## InAl2PAs2 (Imm2)
PBEsol results
longest In bond length in the first coordination shell: 2.630 Å

## BeCdSe2 (I-42d)
r2SCAN results
directionally averaged hole effective mass (harmonic mean): 0.410 m0

## MgCd4Se5 (R3m)
PET-OMAD-S (machine-learned potential) results
ΔHf: -0.69 eV atom⁻¹

## La3YS8 (P1)
r2SCAN results
me*: 0.54 m0

## Sn4SiGe3 (Cm), +0.5% uniaxial strain along [001]
SevenNet-0+D3(BJ) (machine-learned potential) results
E_strain: 0.084 meV per atom
longitudinal stress in uniaxial tension (+) or compression (−): 0.183 GPa

## Sc3GaN (P63/mmc)
PBEsol results
DOS near EF (about ±0.2 eV): 0.889 states/eV per atom
VRH shear modulus G: 55.91 GPa
E_VRH: 138.9 GPa
elastic modulus C11: 198.1 GPa
elastic modulus C12: 42.10 GPa
elastic modulus C13: 31.41 GPa

## Hf2Si (I4/mcm), -1.2% biaxial strain in the (001) plane
HSEsol results
V/N: 18.0 Å³/atom

## TaMo8 (I4/mmm), at 1.5 GPa
r2SCAN results
remark: without LO-TO splitting
top zone-centre optical mode: 281 cm⁻¹

## wurtzite-kesterite Cu2ZnSiS4
r2SCAN results
cell length a: 6.112 Å
cell length b: 6.369 Å
unit-cell parameter c: 9.573 Å
crystallographic density Dx: 4.037 g cm⁻³
mean NN distance: 2.201 Å
angle β between the conventional lattice vectors a and c: 129.6 degrees
experiment: a = 6.134 Å (synchrotron powder X-ray diffraction, on the paper's own axes); Cu2ZnSiS4 (β, orthorhombic): density = 3.981 g/cm³ (180 K, X-ray density)

## Ba2YAlO5 (Imma), on the lattice of Ba2InAlO5
SCAN+rVV10 results
computed minimum direct energy gap: 3.457 eV

## La2CCl (R-3m)
HSE06 results
V/N: 23.6 Å³/atom
experiment: volume = 23.54 Å³/atom (diffraction)

## Cu5In (C2/m)
r2SCAN results
lowest ω_opt(Γ) (< 0 if imaginary): 75.78 cm⁻¹